Calculated properties

1. Y2InN [Cmcm, orthorhombic]: PET-MAD-S 1.6 (machine-learned potential) energy of formation -1.25 eV/atom
2. ScZn3InO6 [R3m, rhombohedral]: r2SCAN lattice constant a 3.355 Å, lattice constant c 41.88 Å
3. CuPSe [Pnma]: r2SCAN density of states within about 0.4 eV of the Fermi level 0.187 states/eV per atom
4. ZrTiN(001) slab [C2/m, monoclinic], thickness t = 4.9 Å: HSE06 calculated band gap 0.00 eV
5. SnZr2MoS8 [C2/m, monoclinic], neutral antisite tin on the sulfur sublattice (Sn_S) (next to 1 Sn and 2 Zr), supercell size: 24 atoms: PBEsol density of states within about 0.4 eV of the Fermi level 0.294 states/eV per atom
6. Ti6Ga2O [Fm-3m]: MACE-MPA-0 (machine-learned potential) lowest optical phonon at the zone centre (negative if imaginary) 100.1 cm⁻¹
7. Cu4Tl3InTe8 [C2]: LDA calculated band gap 0.00 eV
8. Rh3Ni [Fmmm, orthorhombic]: HSEsol density of states within about 0.4 eV of the Fermi level 0.582 states/eV per atom, spin polarisation near the Fermi level -11.33 %, largest spin moment on one atom 1.316 μB
9. L12 TaRh3 [Pm-3m], (111) surface, 8.9 Å film: vdW-DF3-opt1 (remark: doubtful: it includes the strain energy of another functional's geometry) surface energy 2.79 J/m2
10. Ti2In3(110) slab [P4/m, tetragonal], thickness t = 9.5 Å: r2SCAN+SOC (remark: doubtful: it includes the strain energy of another functional's geometry) surface energy 1.32 J/m2
11. Bi2SiO5 [Cmc21]: PBEsol energy of formation -1.94 eV/atom
12. CuInTeS [P1, triclinic]: LDA (remark: doubtful: it includes the strain energy of another functional's geometry) energy of formation -0.38 eV/atom
13. NbW4S8Se2 [Cm, monoclinic], freestanding sheet, 1L: rVV10 work function 5.72 eV
14. Ti4VGa5(110) slab [P4/mmm, tetragonal], thickness t = 7.7 Å: SG4 (remark: doubtful: it includes the strain energy of another functional's geometry) surface energy 1.74 J/m2
15. Au2AgIn(100) slab [I-4m2, tetragonal], thickness t = 6.1 Å: r2SCAN density of states within about 0.2 eV of the Fermi level 0.359 states/eV per atom
16. CaTlI3, sheet: LDA ionization energy 6.03 eV
17. RbNbAsO5Cl [P4/nmm, tetragonal]: r2SCAN+D3(BJ)-ATM volume 19.0 Å³/atom
18. FeBiO4 [Cmmm, orthorhombic]: PBEsol density of states within about 0.4 eV of the Fermi level 0.452 states/eV per atom, spin polarisation near the Fermi level -42.37 %, largest spin moment on one atom 2.201 μB
19. Co3RhTe4Br4 [R3m, rhombohedral]: HSE06 mean electron mass 0.53 m_e
20. Ba4IrCuZn2 [P-6m2], (11-20) surface, 8.9 Å film: HSE06 work function 2.49 eV
21. NaIBr2(11-20) slab [P63/mmc, hexagonal], thickness t = 4.6 Å: LDA electron affinity 4.71 eV
22. V3Te [Pm-3n], I substituting for Te, 1 in 8: LDA density of states within about 0.4 eV of the Fermi level 0.685 states/eV per atom
23. tungsten trioxide [P-421m, tetragonal], iridium at the tungsten position (Ir_W), sublattice concentration 1/8: optB88-vdW (remark: doubtful: it includes the strain energy of another functional's geometry) substitution energy 7.61 eV
24. Si5CGe4 [I-4, tetragonal], boron at the silicon position (B_Si) (next to 1 C), sublattice concentration 1/15: PBEsol calculated widest gap near the Fermi level 0.345 eV, calculated gap between filled and empty levels 0.000 eV
25. BeCd2SeTe2(100) slab [Imm2, orthorhombic], thickness t = 8.4 Å: PBEsol surface energy 0.23 J/m2
26. In3Ga5Sb8 [Pmm2, orthorhombic], neutral missing antimony atom (V_Sb) (site 1 of 6), pure-element reservoirs, 32-atom supercell: r2SCAN (remark: doubtful) defect formation energy 3.08 eV
27. Cu3AlTe4 [P-43m, cubic], tin at the aluminum position (Sn_Al), sublattice concentration 1/4: PBEsol density of states within about 0.4 eV of the Fermi level 0.430 states/eV per atom
28. CsMgBr3 [P63/mmc], (10-10) surface, 19.6 Å film: LAK ionization energy 6.15 eV
29. RuWO5 [Pmma, orthorhombic], neutral interstitial fluorine atom (F_i), supercell size: 28 atoms: revTPSS density of states within about 0.4 eV of the Fermi level 0.209 states/eV per atom
30. CoCu [R-3m]: EAM (force field) bulk modulus 147 GPa
31. reidite (ZrSiO4) [I41/a], Sb substituting for Si, 1 in 8: ωB97X (remark: doubtful) calculated widest gap near the Fermi level 6.070 eV; vs experiment: undoped ZrSiO4 (I41/amd): band gap = 7.1 eV (estimate from synchrotron-excited luminescence spectra)
32. CuInS2 [R3m], (11-20) surface, 7.8 Å film: r2SCAN electron affinity 4.38 eV; vs experiment: CuInS2 (chalcopyrite, I-42d): electron affinity = 4.04 eV